Calculated properties

Crystal, Symmetry, Method, Volume [Å³/atom], experimental value
orthorhombic CsAgO2, Cmcm, r2SCAN meta-GGA, 24.2, -
monoclinic IrSnBi3Br2, Cm, DFT (PBE), 35.5, -
hexagonal LiAlAsCl7, P63mc, r2SCAN+D4, 29.1, -
CNSCl, P21, r2SCAN+D4, 21.1, -
rhombohedral NaLa2TaO6, R3, r2SCAN+rVV10, 13.7, -
tetragonal CsScF4, P4/mmm, r2SCAN meta-GGA, 18.6, -
MnSeO3, Ima2, r2SCAN+U, 15.6, "MnSeO3 (P21/c): volume = 14.76 Å³/atom (293 K, diffraction)"
monoclinic Li2CrVO4, C2/m, r2SCAN+U, 8.8, -